Rb2CrSnCl6 (I4/mmm); r2SCAN+U+rVV10; crystallographic density D_x: 3.21 g cm⁻³; total density of states (TDOS) at E_F: 0.047 per eV per atom
Ni4 Sb1 (I4/m); r²SCAN; crystallographic density D_x: 9.78 g cm⁻³; E_coh per atom: 4.28 eV/atom; total density of states (TDOS) at E_F: 0.79 per eV per atom
vanadyl molybdate (P4/n); r2SCAN+rVV10; formation energy from the elements: -2.34 eV/atom
NaVCl3 (Cmcm); r2SCAN+U; formation energy from the elements: -1.69 eV/atom
C2 Cl5 Eu2 La2 (Immm); r2SCAN+rVV10; bulk elastic modulus: 47 GPa
As6 Os7 Sc4 (Im3̄m); r²SCAN; magnetic moment: 0.00 μ_B/atom
Cs2NiFeO4 (I-4); r2SCAN+U; crystallographic density D_x: 5.10 g cm⁻³
LaFeSnH (P4/nmm); r²SCAN; formation energy from the elements: -0.49 eV/atom
cobaltous chromate (I4̄); r2SCAN+U; maximum magnetic moment on an individual atom: 2.46 μB; saturation magnetization: 0.00 T; energy change from FM to the most stable non-FM ordering: -8 meV per magnetic atom
TaSeS (R3m); r²SCAN (remark: the magnetic order is undecided); maximum magnetic moment on an individual atom: 0.33 μB; saturation magnetization: 0.13 T; magnitude of the spin polarization at the Fermi level: 51 %; energy change from FM to the most stable non-FM ordering: 1 meV per magnetic atom
Eu3 La4 Rh4 Te5 (R3̄m); PBE; formation energy from the elements: -1.27 eV/atom
Cl2 F1 La2 N1 (Ibam); r2SCANh; volume per atom: 20.3 Å³/atom
CuAu-I ordered InGaAs₂; r2SCAN+rVV10; calculated E_g: 0.35 eV [experiment: Ga0.5In0.5As (alloy, F-43m): band gap 0.72 eV (polycrystal, 300 K, direct, n = 5e16 to 2.5e18 cm-3, photoconductivity)]
I3 Rb1 Ti1 (Pnma); r2SCAN+U (remark: the magnetic order is undecided); maximum magnetic moment on an individual atom: 1.73 μB; saturation magnetization: 0.11 T; energy change from FM to the most stable non-FM ordering: 0.0 meV per magnetic atom
Al3 Ho3 Ni1 Si2 (P6̄2m); PBE (remark: 4f moments left out); magnetic moment: 0.00 μ_B/atom
Mn6 Nd1 Sn6 (Immm); r²SCAN; crystallographic density D_x: 7.51 g cm⁻³; formation energy with respect to competing phases: 11 meV per atom; total density of states (TDOS) at E_F: 0.56 per eV per atom
CsAu3S2 (C2); HSEsol; magnetic moment: 0.00 μ_B/atom
Au1 K1 Sb1 (Cmcm); r²SCAN; calculated E_g: 0.35 eV
Cs1 Cu1 La2 Se6 (C2/c); r²SCAN; volume per atom: 30.4 Å³/atom
Bi1 F6 Fr1 (Fm3̄m); HSE06; calculated direct band gap: 5.75 eV
B4 H4 Nb3 (Cmmm), no spin; r²SCAN; volume per atom: 9.2 Å³/atom
NaIn3Se4 (I422); r²SCAN; crystallographic density D_x: 5.25 g cm⁻³; formation energy with respect to competing phases: 80 meV per atom; E_coh per atom: 3.06 eV/atom
Tl3PbBr5 (P41); r2SCAN+rVV10; formation energy from the elements: -0.99 eV/atom
Ac2 Mn1 Ni1 O6 (I4/m); r2SCAN+U; maximum magnetic moment on an individual atom: 2.75 μB; saturation magnetization: 0.48 T
Ba1 Ce1 O5 Yb2 (Cmc2₁); r2SCAN+U (remark: the magnetic order is undecided); maximum magnetic moment on an individual atom: 0.91 μB; saturation magnetization: 0.00 T; magnitude of the spin polarization at the Fermi level: 100 %
Gd2O2(CO3) (Cmcm); r²SCAN; crystallographic density D_x: 6.67 g cm⁻³; E_coh per atom: 6.72 eV/atom
Ag1 Au1 La1 (C2/m); r²SCAN; bulk elastic modulus: 73 GPa
S10 Sn2 Te2 Zr5 (Pm), no spin; r2SCAN+rVV10; formation energy from the elements: -1.41 eV/atom
MnFe6As (I4/mmm); r²SCAN; crystallographic density D_x: 7.94 g cm⁻³; E_coh per atom: 4.23 eV/atom; total density of states (TDOS) at E_F: 0.592 per eV per atom
Ca1 O4 Ta2 (Pmc2₁); r²SCAN; volume per atom: 12.5 Å³/atom
cubic perovskite potassium trifluoromanganate; r2SCAN+U; volume per atom: 14.8 Å³/atom [experiment: volume 14.65 Å³/atom (293 K, diffraction)]
Cl3 Co1 K1 (C2/c); r2SCAN+rVV10; crystallographic density D_x: 2.51 g cm⁻³; E_coh per atom: 3.38 eV/atom